Computed values

Task: estimate the r2SCAN0 result for Cs2SrCl4 [I4/mmm].
Answer: average volume per atom 39.3 Å3/atom

Q: What does PBE give for D019 WCo3?
A: The ρ_calc is 12.94 g/cm3, the E_compound − E_competing phases is -65 meV/atom, the atomisation energy per atom is 5.95 eV per atom and the N(E_F) is 0.50 per eV per atom.

Task: estimate the r²SCAN result for KTlS [P63/mmc].
Answer: magnetic moment 0.00 μB/atom

Q: What does PBE give for BaNi2(PO4)2 [R-3]?
A: The average volume per atom is 12.4 Å3/atom.
Experiment gives BaNi2(PO4)2 (R-3) a volume of 11.98 Å³/atom (173 K, diffraction).

Q: What does a learned potential, which relaxed it where DFT didn't give for PbCr2O8 [C2/m]?
A: The volume after relaxation with a machine-learning potential only is 13.85 Å3/atom, the ΔE_f (MLIP-only relaxation) is -1.321 eV per atom and the energy above hull after MLIP-only relaxation is 103 meV/atom.

Q: What does r2SCAN+rVV10 give for TiTeI [P21/m] (remark: the magnetic order is undecided)?
A: The maximum atomic magnetic moment μ_max is 0.91 Bohr magnetons, the saturation magnetization is 0.13 T, the absolute value of the spin polarization at E_F is 100 % and the min(E_non-FM) − E_FM is 4 meV per magnetic atom.

Task: estimate the r²SCAN result for CsIO4 [I41/a].
Answer: ρ_calc 4.13 g/cm3, E_compound − E_competing phases 104 meV/atom and atomisation energy per atom 2.97 eV per atom
Experimentally, CsIO4 (Pnma) has a density of 4.259 g/cm³ (288 K).

Q: What does AFQMC on the volume (with the RPA's size correction and r2SCAN+rVV10's curve) give for cubic antiperovskite Rb3OBr?
A: The AFQMC equilibrium volume is 32.46 Å3/atom and the B_0 (AFQMC) is 19 GPa.

Q: What does r²SCAN give for BaHg2P2 [I41/amd]?
A: The average volume per atom is 30.6 Å3/atom.

Task: estimate the r²SCAN result for CsTaTe3 [P63/mmc].
Answer: average volume per atom 37.4 Å3/atom

Q: What does r²SCAN give for BaThO3 [R3c]?
A: The magnetic moment is 0.00 μB/atom.

Task: estimate the PBE result for thenardite-type Cd2SiO4.
Answer: formation energy from the elements -1.82 eV per atom

Task: estimate the r2SCAN with spin-orbit coupling result for K2NiCl6 [Fm-3m].
Answer: r²SCAN valence-band split-off gap Δ_so 0.070 eV, r2SCAN spin splitting at the valence band maximum 0.000 meV, α_R (VBM, r2SCAN) 0.00 eV Å, CBM spin splitting (r2SCAN) 0.000 meV and Rashba coupling strength α_R at the bottom of the conduction band in r2SCAN 0.00 eV Å

Q: What does r²SCAN give for CsRbO [Pmn21]?
A: The formation energy from the elements is -1.04 eV per atom.

Task: estimate the r²SCAN result for YIn [P4/mmm] (without spin polarization).
Answer: average volume per atom 26.4 Å3/atom
Experimentally, YIn (Pm-3m) has a volume of 27.65 Å³/atom (diffraction).

Task: estimate the r²SCAN result for Na2RuTaO6 [P21/c].
Answer: formation energy from the elements -2.13 eV per atom